Measurements on PbSbO2I (alloy, I4/mmm) find a band gap of 2.48 eV (UV/Vis diffuse reflectance). Calculations on PbSbO2I (space group I4mm, tetragonal) with optB86b-vdW yield a theoretical band gap of 1.4 eV.
With an optimally tuned hybrid (PBE-based), we obtain for Ca7Hg5O6Br12 (space group Pm, monoclinic) a tuned short-range exact-exchange admixture of 44.3 % and a ⟨r²⟩ − ⟨r⟩² of the Wannier function used for tuning of 2.23 Å².
As measured, Cs2HfCl6 (Fm-3m) has an optical gap of 5.6 eV (powder, photoluminescence excitation maximum of the intrinsic 375 nm emission) and a density of 3.9 g/cm³ (single crystal). With HSE06, we obtain for Cs2HfCl6 (space group P-3m1, trigonal) a theoretical direct band gap of 5.64 eV and a calculated density of 3.68 g/cm3.
With r2SCAN+rVV10, averaged at 300 K, we obtain for Sr2GaNbO6 (space group C2/m, monoclinic) a ⟨mh*⟩ of 1.87 mₑ.
Calculations on CaZr2I4Cl2 (space group P-3m1, trigonal) (temperature: 300) with Boltzmann equation in r2SCAN+rVV10 yield an average κL at room temperature (BTE, r2SCAN) of 5.98 W m-1 K-1.
Calculations on ZnCrO4 (space group Cmcm) (start: r²SCAN) with GW (G₀W₀@r2SCAN) yield a theoretical band gap of 3.9 eV.
Calculations on ScFe2 (space group Fd-3m, cubic) with r2SCAN yield a calculated density of 5.97 g/cm3, a formation energy ΔEcp relative to the most competing phases of -76 meV atom⁻¹, an E_coh of 4.62 eV atom⁻¹ and an electronic DOS g(EF) of 0.63 per eV per atom.
With r2SCAN+rVV10, we obtain for LiSnTeI (space group Pmm2) an E_form of -0.8 eV atom⁻¹.